Simulation summary

| compound | symmetry | system | method | remark | result | measured |
|---|---|---|---|---|---|---|
| Zr4V4Al3Ga | Amm2, orthorhombic | - | DFT (r2SCAN) | - | volume 17.5 Å³ per atom | - |
| LiCd2GaS4 | I-42m, tetragonal | (001) biaxial strain, ε = +3% | HSE03 | - | computed band gap 2.78 eV | - |
| Al5Zn | P-6m2, hexagonal | - | DFT (r2SCAN) | - | resistivity times mean free path, ρλ (along c) 6.689 10⁻¹⁶ Ω m² | - |
| Na2CaCl4 | Cmmm, orthorhombic | - | BEEF-vdW | - | hole mass (harmonic mean over directions) 2.151 m_e; shear modulus (Hill average) 10.81 GPa; Young's modulus (Hill average) 26.90 GPa; Poisson's ratio (Hill average) 0.244; longitudinal speed of sound in a polycrystal 3.987 km/s | - |
| Sn2SeTe | Pmmn | - | TASK | - | density of states within about 0.2 eV of the Fermi level 0.067 states/eV per atom | - |
| KNaTl2Si2 | P4mm, tetragonal | - | PET-OMat-S (machine-learned potential) | without LO-TO splitting | highest zone-center phonon 207 cm⁻¹ | - |
| TbY2AuZn2 | P-3m1 | - | MACE-MPA-0 (machine-learned potential) | - | volume 23.2 Å³ per atom | - |
| CdZn2S2Se | R3m, rhombohedral | - | DFT (PBEsol) | - | lowest optical phonon at the zone centre (negative if imaginary) 38.70 cm⁻¹ | - |
| In2GaAlP3As | Cm, monoclinic | in the In2GaAlP3Sb lattice | PBE0 | - | computed band gap 2.00 eV | - |
| Ge2Si | I4_1/amd, tetragonal | (110) biaxial strain, ε = -1% | PBEsol on HSE06 bands+SOC | doubtful | electron mobility at 300 K (mean over directions) 1104 cm²/(V s); electron mobility at 300 K (in the strained plane, on average) 870.5 cm²/(V s); electron mobility at 300 K (normal to the strained plane) 1571 cm²/(V s); hole mobility at 300 K (normal to the strained plane) 3000 cm²/(V s) | - |
| Be2SnGeAs4 | I-4, tetragonal | - | hybrid DFT (HSE06) | - | computed band gap 1.30 eV | - |
| YNi4Ge | Cmmm | - | DFT (r2SCAN) | - | lattice constant a 5.002 Å; lattice constant b 8.302 Å; lattice constant c 3.966 Å; density 7.992 g/cm³; mean distance to the nearest neighbour 2.477 Å; mean distance from Y to its 18 nearest neighbours 3.044 Å | - |
| Fe3CoNi2 | P4/mmm | - | DFT (r2SCAN) | - | magnetic moment 1.92 μB per atom | - |
| nickel(II) stannate | R3c, rhombohedral | - | rigid-ion Morse (force field) | not the ground state | volume 11.1 Å³ per atom | - |
| MgAlIn2 | I-4m2, tetragonal | (001) biaxial strain, ε = +1.5% | DFT (PBEsol) | without LO-TO splitting | highest zone-center phonon 197 cm⁻¹ | - |
| ZrMoN | P4/nmm, tetragonal | under uniaxial strain of -0.5% in the [110] direction | DFT (r2SCAN) | - | lattice constant a 3.210 Å; lattice constant c 7.814 Å; density 8.296 g/cm³; mean distance to the nearest neighbour 2.222 Å; shortest distance from Mo to its first shell of neighbours 2.198 Å; longest distance from Mo to its first shell of neighbours 2.198 Å | - |
| CuHg2GaTe2S2 | C2, monoclinic | - | hybrid DFT (HSE06) | - | formation energy -0.38 eV per atom | - |
| MgCd2Se2Te | Cmc21 | - | PBEsol0 | - | computed smallest direct gap 2.006 eV | - |
| SnSi3O8 | P2/m, monoclinic | - | rigid-ion Morse (force field) | - | volume 9.2 Å³ per atom | - |
| ZrTiN2 | P4/mmm | - | DFT-LDA | - | formation energy -2.10 eV per atom | - |
| CdSnSiO5 | C2/c | at 8 GPa | DFT (PBEsol) | without LO-TO splitting | highest zone-center phonon 967 cm⁻¹ | - |
| In7P3Bi2Sb2 | R3m | - | r2SCAN+SOC | doubtful: it includes the strain energy of another functional's geometry | formation energy -0.18 eV per atom | - |
| Ga4AlSb5 | R3m, rhombohedral | - | rMS-RPBEl | doubtful: the gap is so narrow that the bands may be inverted | electron effective mass 0.02 electron masses | - |
| ZrTiMnPd | P4mm, tetragonal | - | DFT (r2SCAN) | - | volume 15.7 Å³ per atom | - |
| Zr6MoSn | Pm-3, cubic | - | r2SCAN+SOC | - | volume 21.6 Å³ per atom | - |
| ScNiAs | F-43m, cubic | - | hybrid DFT (HSE06) | - | computed band gap 0.73 eV | - |
| Ga2Al3P4As | Imm2, orthorhombic | - | DFT (r2SCAN) | - | longest distance from As to its first shell of neighbours 2.431 Å | - |
| CsKLi2Te2 | P-3m1, trigonal | - | r2SCAN-L | doubtful: the cell isn't fully relaxed | hole mass (harmonic mean over directions) 0.965 m_e | - |
| hexagonal molybdenum monophosphide | - | under uniaxial strain of +2.4% in the [1-100] direction | PET-MAD-S 1.6 (machine-learned potential) | without LO-TO splitting | highest zone-center phonon 370 cm⁻¹ | unstrained MoP (P-6m2): highest zone-centre phonon 409 cm⁻¹ (single crystal, Raman at room temperature) |
| Rb2NaInCl6 | Fm-3m, cubic | - | DFT (PBEsol) | - | median energy of the optical transitions 9.086 eV | - |
| SrZnSi | P6_3/mmc, hexagonal | - | MACE-MPA-0 (machine-learned potential) | - | lowest optical phonon at the zone centre (negative if imaginary) 80.50 cm⁻¹ | - |
| LaAuZn2In | F222 | - | SG4 | - | computed band gap 0.00 eV | - |